Calculated properties

formula & symmetry & case & experimental value & functional & remark & result \\
\hline
Cd$_2$ZnC$_3$N$_6$ & C2/m & biaxially strained by +2% in the (010) plane & - & hybrid DFT (HSE06) & - & calculated smallest direct gap 3.629 eV \\
LiSr2CuAs2 & P-6m2 & - & - & PET-MAD-S 1.6 (machine-learned potential) & without LO-TO splitting & highest zone-center phonon 419 cm-1 \\
Sr4SeS2Te & Pmmm & on the lattice of Ba4SeS2Te & - & PET-MAD-S 1.6 (machine-learned potential) & without LO-TO splitting & highest zone-center phonon 191 cm-1 \\
Cu$_2$TiCaGe & I$\bar{4}$m2 & - & - & DFT (r2SCAN) & - & density of states within about 0.2 eV of the Fermi level 0.507 states/eV per atom; Drude plasma energy (mean over directions) 2.415 eV; Drude plasma energy (in the basal plane) 2.837 eV; Drude plasma energy (along c) 1.184 eV; resistivity times mean free path, ρλ (mean over directions) 25.38 10⁻¹⁶ Ω m²; resistivity times mean free path, ρλ (in the basal plane) 18.87 10⁻¹⁶ Ω m² \\
CaNbNO2 & P4mm & - & - & MACE-MPA-0 (machine-learned potential) & - & elastic constant C44 48.71 GPa; Poisson's ratio (Hill average) 0.304; longitudinal speed of sound in a polycrystal 6.157 km/s; transverse speed of sound in a polycrystal 3.270 km/s; elastic Debye temperature 452.8 K \\
GeBiTe$_2$Se & C2 & biaxially strained by -1% in the (001) plane & - & rVV10 & - & lowest optical phonon at the zone centre (negative if imaginary) 18.13 cm⁻¹ \\
NbPd2 & Fmmm & - & - & DFT (LDA) & - & density of states within about 0.4 eV of the Fermi level 0.694 states/eV per atom \\
Au$_2$NaCl$_3$ & I4/mmm & - & - & DFT (r2SCAN) & doubtful & hole mass (harmonic mean over directions) 0.915 m_e \\
FeMn4 & I4/m & - & - & DFT (LDA) & - & density of states within about 0.4 eV of the Fermi level 1.166 states/eV per atom; largest spin moment on one atom 1.752 μB \\
tungsten(IV) selenide (WSe$_2$) & P4$_2$/mnm & - & WSe2 (P63/mmc): formation enthalpy -185.3 kJ/mol (298 K) & DFT (PBEsol) & - & formation energy -0.11 eV/atom \\
SrGa2P2 & R-3m & - & - & OFR2 & - & volume 22.0 Å³/atom \\
BaAuCdGe2 & I-4m2 & - & - & PET-OMat-S (machine-learned potential) & - & elastic constant C44 28.84 GPa; Poisson's ratio (Hill average) 0.288; longitudinal speed of sound in a polycrystal 3.338 km/s; transverse speed of sound in a polycrystal 1.821 km/s; elastic Debye temperature 208.3 K \\
SnPb$_2$STe$_2$ & P3m1 & - & - & DFT (r2SCAN) & without LO-TO splitting & highest zone-center phonon 178 cm-1 \\
molybdenum triselenide (MoSe$_3$) & P6$_3$22 & - & - & hybrid DFT (HSE06) & doubtful: the cell's symmetry or starting geometry may have kept it from a lower structure; without LO-TO splitting & highest zone-center phonon 288 cm-1 \\
Mg$_5$Se$_2$Te$_3$ & I$\bar{4}$m2 & +1.6% strain applied along the [001] axis & - & HSEsol & - & calculated smallest direct gap 2.862 eV \\
RhIr$_2$V & P4/mmm & - & - & DFT (PBEsol) & - & density of states within about 0.4 eV of the Fermi level 0.673 states/eV per atom; highest zone-centre vibration of the computed cell 264.5 cm⁻¹; energy of mixing from VIr3 and VRh3 in the Pm-3m structure -7.395 meV/atom \\
cadmium silicon diphosphide (CdSiP$_2$) & Pna2$_1$ & with the lattice vectors of ZnSiP$_2$ & unstrained CdSiP2 (chalcopyrite, I-42d): band gap 2.2 eV (0 K) & DFT (r2SCAN) & - & calculated band gap 2.04 eV \\
Zn$_2$HgCd$_3$Te$_6$ & P3m1 & - & - & DFT (LDA) & - & formation energy -0.23 eV/atom \\
Ga$_2$Fr$_2$P$_2$O & C2/m & - & - & TM & - & volume 25.1 Å³/atom \\
Zr$_5$C$_2$N$_3$ & P$\bar{6}$m2 & - & - & HISS & - & density of states within about 0.2 eV of the Fermi level 0.295 states/eV per atom \\
Au$_2$NbCd & P4/mmm & - & - & DFT (PBEsol) & - & elastic Debye temperature 226.7 K \\
In$_2$SbBi & P$\bar{4}$m2 & - & - & r2SCAN+D3(BJ) & - & volume 36.3 Å³/atom \\
Fe$_2$BaSb$_2$ & I4/mmm & - & - & hybrid DFT (HSE06) & not the ground state & calculated band gap 0.00 eV \\
ZrAl2Si & I4/mmm & - & - & hybrid DFT (HSE06) & - & bulk modulus 120 GPa \\